## Nb3V5Ni (space group #44)
PET-OMat-S (machine-learned potential) results
volume per atom: 14.8 Å3/atom

## AlGaNb2O8 (space group Cm), -0.5% uniaxial strain along [001]
PBEsol results
volume per atom: 12.1 Å3/atom

## Pt3SSe3Te2 (space group #8)
PET-OMat-S (machine-learned potential) results
remark: doubtful: it relaxed to a cell whose proportions differ from the given one's by over 8%
volume per atom: 23.2 Å3/atom

## In3Ga2NAs4 (space group Cm)
PET-OMAD-S (machine-learned potential) results
volume per atom: 23.0 Å3/atom

## ordered Sn1.75Si0.25C (space group #156)
PBEsol results
volume per atom: 20.7 Å3/atom

## Ni4CuAl3 (space group #47)
r²SCAN results
volume per atom: 11.5 Å3/atom

## Ir7GeSi6 (space group #123)
PBEsol results
volume per atom: 13.4 Å3/atom

## Cs2KYBr6 (space group #225), biaxially strained by +2.4% in the (001) plane
PET-OMAD-S+D3(BJ) (machine-learned potential) results
volume per atom: 39.0 Å3/atom

## Cr5Ir (space group P4/mmm), at 8 GPa
PBEsol results
volume per atom: 11.4 Å3/atom

## Sc2NaInSe4 (space group #10)
PET-MAD-S 1.6 (machine-learned potential) results
volume per atom: 24.4 Å3/atom

## CaMnCl4 (space group #10)
rev-vdW-DF2 results
volume per atom: 24.8 Å3/atom

## MgAl2TiO6 (space group #164)
rigid-ion Morse (force field) results
volume per atom: 10.2 Å3/atom

## Sr3NiN2O (space group #123), biaxially strained by -0.75% in the (001) plane
CHGNet 0.3.0 (machine-learned potential) results
volume per atom: 18.2 Å3/atom

## ordered Zr0.5Ti0.5Se2 (space group #10)
rev-vdW-DF2 results
volume per atom: 23.2 Å3/atom
experiment: volume = 23.13 Å³/atom (diffraction)

## Ti7Bi (space group #139), biaxially strained by -1.5% in the (110) plane
PBEsol results
volume per atom: 17.2 Å3/atom

## Mn5Ru (space group #38)
HSE06 results
remark: doubtful: it relaxed to a cell whose proportions differ from the given one's by over 8%
volume per atom: 10.8 Å3/atom

## ordered Al0.5In0.5SiS3 (space group #149)
MACE-MPA-0+D3(BJ) (machine-learned potential) results
volume per atom: 20.4 Å3/atom

## ordered BeSiP1.5Sb0.5 (space group #5)
PBEsol results
volume per atom: 18.2 Å3/atom

## MgTaIr2 (space group #225)
LDA results
volume per atom: 14.9 Å3/atom

## zinc sulfide (space group #156), biaxially strained by -2% in the (10-10) plane
PBEsol results
volume per atom: 18.8 Å3/atom
experiment: unstrained ZnS (4-layer polytype, P63mc): volume = 19.81 Å³/atom (diffraction)

## RbGaP (space group #12)
LDA results
volume per atom: 23.9 Å3/atom

## Ag2ScAlS2Te2 (space group #5)
HSE06 results
volume per atom: 27.4 Å3/atom

## CsNa2TaTeSe3 (space group #8)
HSE06 results
volume per atom: 35.2 Å3/atom

## BaAgAlF6 (space group #149), under an applied pressure of 1.5 GPa
PBEsol results
volume per atom: 15.6 Å3/atom

## ordered SrInAs0.25P0.75 (space group #6)
r²SCAN results
volume per atom: 28.2 Å3/atom

## Ni2AgCuAl6 (space group #156)
r²SCAN results
volume per atom: 14.7 Å3/atom

## NaHg2GaO4 (space group #121)
vdW-DF3-opt1 results
volume per atom: 15.2 Å3/atom

## Ba2PtNiS6 (space group #225), under an applied pressure of 1 GPa
PBEsol results
volume per atom: 20.2 Å3/atom

## cubic potassium hexachlorostannate (space group #225)
PBEsol results
volume per atom: 27.4 Å3/atom
experiment: volume = 27.45 Å³/atom (diffraction)

## Ni2Al3 (space group #139)
AM05 results
volume per atom: 12.5 Å3/atom

## KAsH4 (space group C2)
PBEsol results
volume per atom: 14.4 Å3/atom

## PdPt4 (space group #12), uniaxial [010] strain of +0.5%
r²SCAN results
volume per atom: 15.3 Å3/atom